Simulation summary

PBE gives the (010) surface of SrSnS3 [Pnma] (7.7 Å film) an electron affinity (EA) of 4.4 eV.
PBE predicts that a (10-11) film of AlB2 (about 12 Å thick, with Zr for the outermost Al) has an electron work function of 3.9 eV.
PBE0 predicts that Mo4S3Se3Te2 [P3m1] has a calculated width of the largest electronic gap close to E_F of 1.383 eV and a calculated energy gap between occupied and unoccupied states of 1.383 eV.
PET-MAD-S 1.6 (machine-learned potential) gives an ordered KCl0.6Br0.4(1 0 0) slab [C2/m] (19.9 Å thick) a surface energy per unit area of 0.4 J/m2.
PET-OMat-S (machine-learned potential) gives the (001) surface of Sr [Im-3m] (7.0 Å film) a surface energy per unit area of 0.3 J/m2.
rev-vdW-DF2 predicts that NbPtSSe3 [P3m1] has a DOS near E_F (about ±0.4 eV) of 0.421 states/eV per atom.
PBE gives the (100) surface of CoPtGeSi [Pmn21] (7.0 Å film) a DOS near E_F (about ±0.2 eV) of 0.651 states/eV per atom.
PW91 predicts that a neutral Ge vacancy (V_Ge) (site 1 of 3) in Ge5C [I-4m2] (cell size N_atoms = 30) has a DOS near E_F (about ±0.4 eV) of 0.143 states/eV per atom.
HSE06@PBE predicts that WMoS4 [Cm] has a calculated E_g^dir of 2.079 eV. Measurements on WMoS4 (alloy, P63/mmc) find a smallest direct gap of 1.92 eV (80 K, reflectance).
revTPSS gives Au substituting for Cd in CdZnS2 [P-4m2] (1 in 8) (remark: doubtful: it includes the strain energy of another functional's geometry) an energy of substitution of 2.5 eV.
PBEsol gives the (0 0 1) facet of hafnium titanium nitride Hf2TiN3 [Immm] (18.7 Å thick) a surface energy per unit area of 3.2 J/m2.
LDA predicts that Ag substituting for Mg in rutile MgF2 [P42/mnm] (under +1.5% of biaxial strain in the (001) plane, 1 in 8) has a net spin magnetization integrated over the cell of 1 μ_B and a largest local magnetic moment (spin contribution) of 0.583 μ_B.
PBEsol gives the (110) surface of TiTaC2 [P4/mmm] (6.6 Å film) an electron work function of 3.8 eV.
PET-OMAD-S (machine-learned potential) predicts that wurtzite ZnTe has a formation energy per atom of -0.4 eV atom⁻¹. In experiments on ZnTe (F-43m), the formation enthalpy is -28.1 kcal/mol (298 K).
rev-vdW-DF2 predicts that the (0 1 0) facet of indium gallium nitride InGa2N3 [Imm2] (20.0 Å thick) has an ionization potential of 6.1 eV.
PBE+D3(BJ) predicts that a neutral Sn antisite on the S site (Sn_S) (next to 3 Ti) in titanium tin sulfide Ti3SnS8 [P-3m1] (cell size N_atoms = 36) (remark: doubtful) has a DOS near E_F (about ±0.4 eV) of 0.378 states/eV per atom.